Calculated properties

Task: estimate the PBEsol+D3(BJ) result for a neutral Pb vacancy in Li2MgPb (Fm-3m) (32-atom cell) (remark: doubtful).
Answer: mean density of states in a window of roughly ±0.4 eV centred on EF 0.260 states/eV per atom

Q: What does HSE06 give for a beta-Si3N4(0001) slab (4.4 Å film)?
A: The theoretical Eg is 2.4 eV.
Experimentally, bulk Si3N4 (amorphous) has a band gap of 5.0 eV (approximate value).

Task: estimate the PBE result for a neutral nitrogen self-interstitial (N_{i}) in Ti2N2O (No. 36) (30-atom cell, from the pure elements).
Answer: E_form 2.5 eV

Q: What does AM05 give for an ordered Hf0.25Zr0.75O2(001) slab (No. 71) (6.9 Å film)?
A: The CBM depth below vacuum is 3.6 eV.

Task: estimate the PBE result for β-HGaO2 (No. 31).
Answer: mean high-frequency relative permittivity 3.986 and isotropically averaged refractive index n(λ → ∞) 1.996
In the lab, HGaO2 (orthorhombic, Pnma) shows a refractive index of 1.84.

Q: What does LDA give for the (110) facet of thorite (ThSiO4) (10.1 Å film)?
A: The ionisation energy is 7.3 eV.

Task: estimate the PBE result for the (11-20) surface of HfTaSi2 (R-3m) (7.3 Å film) (remark: doubtful: it includes the strain energy of another functional's geometry).
Answer: surface energy σ 1.9 J m-2

Task: estimate the rev-vdW-DF2 result for TiTe2 (No. 160).
Answer: volume 27 Å³ per atom
Experimentally, TiTe2 (P-3m1) has a volume of 26.76 Å³/atom (diffraction).

Q: What does r²SCAN+rVV10 give for an ultrathin sheet of GeO (No. 129) (3 layers)?
A: The cleaving energy is 0.7 J m-2.

Q: What does PBE+U give for Ba2TiSnO6 (Fm-3m) (remark: doubtful)?
A: The mh* (harmonic average over directions) is 1.092 mₑ.

Task: estimate the PBE result for a neutral vacancy on the chlorine sublattice (V_{Cl}) in TlCl (No. 225) (32-atom cell, Cl-rich).
Answer: E_form 3.1 eV

Task: estimate the PET-OMat-S (machine-learned potential) result for a neutral As-on-In antisite in In4Sb3As (P-43m) (32-atom cell, from the pure elements).
Answer: E_form 1.1 eV